{"compound": "MoRuIrO6", "space_group": "P-3m1", "method": "DFT (r2SCAN)", "volume [Å³/atom]": 9.7}
{"compound": "cubic Ba₂MgSeO₆", "space_group": "#225", "method": "DFT-PBEsol", "frequency of the lowest Γ-point optical mode (negative values denote imaginary frequencies) [cm⁻¹]": 134.8, "optical reflectance for 589 nm light [%]": 14.74, "refractive index at 589 nm": 2.222, "imaginary part of the refractive index at 589 nm": 0.206, "refractive index at 193 nm": 2.473, "imaginary part of the refractive index at 193 nm": 0.454}
{"compound": "orthorhombic Ca₃Ti₂O₇", "space_group": "#44", "method": "DFT (LDA)", "remark": "doubtful: it includes the strain energy of another functional's geometry", "formation enthalpy [eV per atom]": -3.51, "experiment": "Ca3Ti2O7 (Cmc21): formation enthalpy -3950.5 kJ/mol (298 K)"}
{"compound": "trigonal Cd₂Mg₆S₅Te₃", "space_group": "#156", "system": "biaxially strained by +0.5% in the (0001) plane", "method": "DFT (r2SCAN)", "mh* (harmonic average over directions) [m0]": 0.385, "strain energy [meV per atom]": 0.311, "mean in-plane stress σ∥ (positive = tensile) [GPa]": 0.432}
{"compound": "monoclinic InScGe₂O₇", "space_group": "#12", "method": "DFT-PBEsol", "theoretical energy gap [eV]": 2.92}
{"compound": "Mo2InGaO8", "space_group": "Imm2", "system": "+4.5% shear strain between [001] and [010]", "method": "DFT-PBEsol", "average DOS within approximately ±0.4 eV of the Fermi level [states/eV per atom]": 0.379, "degree of spin polarisation around EF [%]": 39.35, "largest local magnetic moment (spin contribution) [μB]": 0.547, "strain energy [meV per atom]": 7.421, "τ [GPa]": 4.688}
{"compound": "V9O17", "space_group": "P-1", "method": "DFT (LDA)", "degree of spin polarisation around EF [%]": 66.12}
{"compound": "hexagonal MgS", "space_group": "#186", "system": "starting from the P63mc structure", "method": "hybrid DFT (HSE06)", "theoretical minimum direct band gap [eV]": 4.534}
{"compound": "trigonal Ni₂In₃", "space_group": "#164", "system": "+1.5% strain applied along the [11-20] axis", "method": "DFT (r2SCAN)", "volume [Å³/atom]": 17.8, "experiment": "unstrained Ni2In3 (P-3m1): volume 17.65 Å³/atom (diffraction)"}
{"compound": "Mo3Pt5", "space_group": "Pmm2", "system": "+3.6% uniaxial strain along [100]", "method": "PET-OMat-S (machine-learned potential)", "volume [Å³/atom]": 15.7}
{"compound": "cubic Mo", "space_group": "#229", "system": "-2.4% strain applied along the [001] axis", "method": "DFT (r2SCAN)", "calculated density [g/cm3]": 10.29, "mean nearest-neighbor separation [angstrom]": 2.721, "d_min(Mo–first shell) [angstrom]": 2.721, "longest Mo–neighbour distance in the first coordination sphere [angstrom]": 2.721, "average transverse strain [%]": 0.616, "experiment": "unstrained Mo (Im-3m): density 10.1 g/cm³ (298 K, rounded value)"}
{"compound": "tetragonal MoIrCo₃Ni₃", "space_group": "#115", "method": "DFT (r2SCAN)", "remark": "doubtful", "volume [Å³/atom]": 11.7}
{"compound": "Mn2Fe4CoNi5", "space_group": "Pmm2", "system": "+1% uniaxial strain along [010]", "method": "hybrid DFT (HSE06)", "magnetization M [μB per atom]": 2.01}
{"compound": "triclinic Li₂InGaSSe₃", "space_group": "#1", "method": "hybrid DFT (HSE06)", "calculated density [g/cm3]": 4.061, "mean nearest-neighbor separation [angstrom]": 2.400, "length of lattice vector a [angstrom]": 5.822, "lattice parameter b [angstrom]": 5.884, "lattice constant c [angstrom]": 6.918, "mean Ga-site bond distance (CN = 4) [angstrom]": 2.384}
{"compound": "tetragonal PdN₂F₁₄", "space_group": "#87", "system": "biaxially strained by +1.5% in the (001) plane", "method": "DFT (LDA)", "volume [Å³/atom]": 10.7}
{"compound": "orthorhombic Ti₃CoPd₂Ge₃", "space_group": "#38", "system": "biaxially strained by +0.5% in the (001) plane", "method": "PET-OMat-S (machine-learned potential)", "volume [Å³/atom]": 15.3}
{"compound": "hexagonal ZrPtIn", "space_group": "#189", "method": "MACE-MPA-0 (machine-learned potential)", "elastic stiffness c44 [GPa]": 55.94, "ν_VRH": 0.341, "isotropic aggregate VP [km/s]": 4.137, "vt (polycrystal) [km/s]": 2.034, "Debye temperature ΘD from the average sound velocity [K]": 250.8}
{"compound": "orthorhombic CdAl₂O₄", "space_group": "#74", "system": "biaxially strained by +4.5% in the (001) plane", "method": "r2SCAN+SOC", "CBM effective mass [m0]": 0.30}
{"compound": "Sc5RhPd4", "space_group": "P4/mmm", "method": "MACE-MPA-0 (machine-learned potential)", "modulus of rigidity (Hill average) [GPa]": 36.40, "Young's modulus (Voigt–Reuss–Hill average) [GPa]": 97.99, "elastic stiffness c11 [GPa]": 146.5, "elastic stiffness c12 [GPa]": 84.95, "elastic stiffness c13 [GPa]": 88.13, "elastic stiffness c33 [GPa]": 140.2}
{"compound": "tetragonal Fe₈Cd", "space_group": "#139", "method": "DFT-PBEsol", "volume [Å³/atom]": 12.1}
{"compound": "cubic MnSi", "space_group": "#221", "method": "revTPSS", "volume [Å³/atom]": 10.5, "experiment": "MnSi (P213): volume 11.82 Å³/atom (diffraction)"}
{"compound": "Cs2Sn2O5", "space_group": "C2/m", "method": "MACE-MPA-0 (machine-learned potential)", "remark": "without LO-TO splitting", "highest-frequency Γ mode without LO–TO splitting [cm⁻¹]": 697}
{"compound": "tetragonal HgO", "method": "rev-vdW-DF2", "calculated density [g/cm3]": 12.28, "experiment": "HgO (montroydite, orthorhombic, Pnma): density 11.1 g/cm³ (277 K)"}
{"compound": "Nb₂S₂SeTe", "system": "nanosheet", "method": "DFT (r2SCAN)", "theoretical energy gap [eV]": 0.00}